DFT results

Q: What does RPBE give for the Zn3SeTe2 (11-20) surface (#156) (t_film = 8.4 Å)?
A: The IP is 5.22 eV.

Q: What does GLLB-SC give for HfGe2N4 (#227)?
A: The average electron effective mass is 0.82 m₀.

Task: estimate the DFT (LDA) result for the P(As) defect (5-fold site) in HfZrAs3Se (#35) (+3% biaxial strain in the (110) plane (indexed on the ordered cell), 1 in 12).
Answer: substitution energy E_sub 0.00 eV

Task: estimate the PET-MAD-S 1.6 (machine-learned potential) result for a neutral Cu interstitial in Cu2HfP2 (P-3m1) (30-atom cell, from the pure elements).
Answer: energy of formation 0.83 eV

Q: What does DFT (LDA) give for the Ge5SSeTe3 (010) surface (#8) (t_film = 4.1 Å)?
A: The electron affinity (EA) is 4.15 eV.

Q: What does DFT-PBE give for the Zr(Sc) defect in ScAl3O6 (#146) (1/4 substitution) (remark: doubtful)?
A: The largest atomic spin magnetic moment is 0.498 μB.

Task: estimate the PBE+D3 result for Sb substituting for Te in Sn2S2SeTe (P3m1) (under -0.75% of biaxial strain in the (0001) plane (on the ordered crystal's own axes), 1 in 4).
Answer: DOS near E_F (about ±0.4 eV) 0.287 states/eV per atom

Task: estimate the DFT-PBEsol result for AgBi2S3Br (#11).
Answer: bulk modulus B 57 GPa

Q: What does DFT-PBEsol give for the PdNiSi2 (100) surface (#31) (t_film = 8.5 Å)?
A: The DOS near E_F (about ±0.2 eV) is 0.425 states/eV per atom.

Q: What does DFT-PBEsol give for neodymium hexaboride (NdB6) (#221) (remark: doubtful)?
A: The DOS near E_F (about ±0.2 eV) is 0.963 states/eV per atom.

Q: What does DFT-PBE give for ScTi2Ru3 (#164) (remark: doubtful: it includes the strain energy of another functional's geometry)?
A: The ΔE_f is -0.67 eV atom⁻¹.

Q: What does HSE03 give for the (010) surface of In2GaAs2Sb (Imm2) (6.5 Å film)?
A: The computed energy band gap is 0.70 eV.

Task: estimate the DFT-PBE result for the (111) surface of L12 NiAu3 (Pm-3m) (9.1 Å film) (remark: doubtful: it includes the strain energy of another functional's geometry).
Answer: surface formation energy 0.76 J m-2

Q: What does DFT-PBE give for AlInGa4P3As3 (P1)?
A: The atomic volume is 23.3 Å3/atom.

When NiGe (Pnma) is measured, the volume is 13.40 Å³/atom (diffraction).
Q: What does DFT-r2SCAN give for orthorhombic NiGe (Pnma)?
A: The atomic volume is 13.3 Å3/atom.

Task: estimate the PBE+D3(BJ) result for the GaBAsSb (11-20) surface (#160) (t_film = 7.6 Å).
Answer: IP 4.82 eV

Task: estimate the MACE-MPA-0 (machine-learned potential) result for Ba4Ru2TaNbO12 (#139).
Answer: modulus of rigidity (Hill average) 71.18 GPa, VRH-averaged elastic modulus E 185.4 GPa, ω_max(Γ) of the simulation cell 737.6 cm-1, excess enthalpy over a mechanical mixture of P4/mmm Ba2RuNbO6 and P4/mmm Ba2RuTaO6 -0.030 meV/atom, ν_VRH 0.302 and speed of sound (longitudinal, polycrystalline) 5.902 km/s

Q: What does DFT-PBEsol give for TiWGe2Si2 (F222) (remark: without LO-TO splitting)?
A: The maximum zone-center phonon frequency (no LO-TO splitting) is 391 cm-1.

Task: estimate the optB88-vdW result for the (10-11) facet of lonsdaleite (carbon) (#194) (H-terminated 12.5 Å slab) (remark: doubtful: it includes the strain energy of another functional's geometry).
Answer: surface formation energy with respect to the bulk and H2 molecules -0.649 J m-2

Q: What does DFT-PBEsol give for the (11-20) surface of LiRh (P-6m2) (5.3 Å film)?
A: The surface formation energy is 1.86 J m-2.

Task: estimate the PW91 result for a neutral H interstitial in rock-salt NaF (Fm-3m) (32-atom cell, F-rich).
Answer: energy of formation 2.85 eV

Task: estimate the DFT-PBE result for Pb7S6Se (C2/m).
Answer: atomic volume 27.5 Å3/atom

In the lab, GaS (3-layer polytype, R-3m) shows a band gap of 2.55 eV (film, room-temperature photoluminescence).
Task: estimate the DFT-PBEsol result for a sheet of GaS (R-3m) (3 layers).
Answer: computed energy band gap 1.68 eV

Q: What does PET-OMat-S (machine-learned potential) give for the neutral V(Na) defect (site 2 of 2) in Na2TaNbO6 (#5) (30-atom supercell, elemental reference states)?
A: The energy of formation is 3.75 eV.

Task: estimate the DFT-HSE06 result for a sheet of Bi2Sb2Se3Te3 (C2/m) (2 layers).
Answer: computed energy band gap 0.63 eV

Task: estimate the DFT-PBE result for the Sc(Ti) defect (next to 5 Ge, 5 Si and 4 Ti) in TiGeSi (#3) (25% Sc-doped).
Answer: DOS near E_F (about ±0.4 eV) 0.448 states/eV per atom

Q: What does DFT-PBEsol give for Pt2Ni3 (#12)?
A: The net magnetic moment μ is 0.53 μB/atom.

Task: estimate the WC result for Fe2CoNi2 (#44).
Answer: DOS near E_F (about ±0.4 eV) 0.994 states/eV per atom, spin polarization near E_F -50.51 % and largest atomic spin magnetic moment 2.660 μB

Task: estimate the DFT-PBE result for Ca2WN2 (#12).
Answer: atomic volume 16.7 Å3/atom

Q: What does DFT-PBEsol give for Cs2PbSnI5Cl (Pmmm) (remark: doubtful: it includes the strain energy of another functional's geometry)?
A: The excess enthalpy over a mechanical mixture of P4/mmm Cs2PbSnCl6 and P4/mmm Cs2PbSnI6 is 31.23 meV/atom.

Task: estimate the PBE+D3(BJ) result for the neutral Te(S) defect (site 1 of 2) in In3TeSeS (#8) (calculated in a cell of 36 atoms).
Answer: computed largest energy gap near the Fermi level 0.421 eV and computed energy gap between occupied and unoccupied states 0.421 eV

Task: estimate the DFT-HSE06 result for a free-standing 2D crystal of In2SeS (#156) (thickness of 4 layers) (remark: doubtful).
Answer: electron affinity (EA) 4.58 eV